Simulation summary

Q: What does PET-OMat-S (machine-learned potential) give for TaZrS4 (P2/m, no. 10) (remark: doubtful: it includes the strain energy of another functional's geometry)?
A: The ΔE_f is -1.27 eV/atom.

Task: estimate the MACE-MPA-0+D3(BJ) (machine-learned potential) result for Sn2CSiO8 (C2, no. 5) (remark: doubtful: it relaxed to a cell whose proportions differ from the given one's by over 8%).
Answer: ΔE_f -1.79 eV/atom

Q: What does PBE give for Ti4AgCu3 (Amm2)?
A: The ΔE_f is -0.09 eV/atom.

Task: estimate the r2SCAN result for NaCuH2Se2 (C2, no. 5) (remark: doubtful: it relaxed to a cell whose proportions differ from the given one's by over 8%).
Answer: ΔE_f -0.30 eV/atom

Task: estimate the LDA result for NiV2 (Fm-3m, no. 225).
Answer: ΔE_f 0.49 eV/atom

Q: What does LDA give for Rb6ClBr5 (C2/m) (remark: doubtful: it includes the strain energy of another functional's geometry)?
A: The ΔE_f is -2.05 eV/atom.

Task: estimate the PBE result for ordered RuGe0.5Si0.5 (P21/m, no. 11).
Answer: ΔE_f -0.37 eV/atom

Q: What does revTPSS give for YGa2 (P6/mmm) (remark: doubtful: it includes the strain energy of another functional's geometry)?
A: The ΔE_f is -0.76 eV/atom.
Measurements on YGa2 (P6/mmm) find a formation enthalpy of -204.3 kJ/mol (powder, high-temperature direct synthesis calorimetry).

Task: estimate the r2SCAN result for copper antimony ditelluride (R3m, no. 160).
Answer: ΔE_f 0.09 eV/atom

Task: estimate the PBEsol result for In3AlGaN5 (Cm, no. 8).
Answer: ΔE_f -0.36 eV/atom

Q: What does PBE give for orthorhombic platinum monosilicide?
A: The ΔE_f is -0.67 eV/atom.
Experiment gives PtSi (Pnma) a formation enthalpy of -120 kJ/mol, or -0.62 eV/atom (298.15 K).

Task: estimate the PBEsol result for PtAs2 (Pnnm).
Answer: ΔE_f -0.49 eV/atom
As measured, PtAs2 (Pa-3) has a formation enthalpy of -176 kJ/mol (give or take 0.051, at 298 K, from decomposition pressures by torsion effusion).